Compound & Space group & Case & Theory & Result & experiment \\
\hline
NiB & P4$_{2}$/nmc & - & DFT (r2SCAN) & mean atomic volume 7.9 Å³/atom & NiB (Cmcm): volume = 8.02 Å³/atom (diffraction) \\
CuCo$_{2}$O$_{3}$(OH) & Pmn2$_{1}$ & - & r2SCAN+U & magnetization M 0.00 μ_B/atom & - \\
Y$_{5}$Ge$_{3}$C & P6$_{3}$/mcm & (0001) facet, same facet, different termination & DFT (r2SCAN) & γ$_{surf}$ 1.32 J/m^2 & - \\
WO$_{3}$ & P6$_{3}$ & ion: Cu, by: interstitial, directions: 1 & r2SCAN (on a learned potential's structures, which DFT didn't relax again where its forces were small, with any size correction from that potential's own relaxations) & diffusion barrier of interstitial copper along the most favourable path 0.3 eV & - \\
TlScHfSe$_{4}$ & Pnma & (001) facet & DFT (r2SCAN) & ionization potential (IP) 5.49 eV & - \\
Ag$_{3}$VS$_{4}$ & P$\bar{4}$3m & - & r2SCAN+rVV10 & mass density 4.77 g/cc; energy relative to competing phases 32 meV atom⁻¹; cohesive energy (E$_{coh}$) 3.78 eV atom⁻¹ & - \\
SbO(SO$_{4}$)F & P2$_{1}$/c & - & hybrid DFT (HSE06) & calculated band-gap energy 4.82 eV & - \\
SrB$_{2}$O$_{3}$F$_{2}$ & P321 & - & DFT (r2SCAN) & formation enthalpy -3.16 eV atom⁻¹ & - \\
NaBiS2 & C2/c & neutral Bi vacancy & DFT (r2SCAN) & M$_{tot}$(with vacancy) − M$_{tot}$(pristine) 0.97 μB & - \\
AcNiC2 & Cc & (10-1) surface, no spin & DFT (r2SCAN) & γ$_{surf}$ 0.93 J/m^2 & - \\
Na$_{3}$Li$_{2}$NbO$_{4}$(O$_{2}$) & C2/c & - & DFT (r2SCAN) & bulk modulus B 53 GPa & - \\
Y$_{5}$ZrAl$_{3}$Si$_{6}$ & Imm2 & - & DFT (r2SCAN) & rigidity modulus 69 GPa; elastic modulus 169 GPa & - \\
Li$_{2}$Al$_{2}$TiSi$_{3}$O$_{12}$ & P2$_{1}$ & - & DFT (r2SCAN) & bulk modulus B 76 GPa & - \\
LiNiVO$_{4}$ & Imma & - & r2SCAN+U & magnetization M 0.00 μ_B/atom & - \\
InSiO2(AsO4) & C2 & - & DFT (r2SCAN) & mass density 4.42 g/cc; energy relative to competing phases 57 meV atom⁻¹; cohesive energy (E$_{coh}$) 5.01 eV atom⁻¹ & - \\
K$_{2}$HgGeSe$_{4}$ & I$\bar{4}$2m & - & r2SCAN+rVV10 & mean atomic volume 27.1 Å³/atom & - \\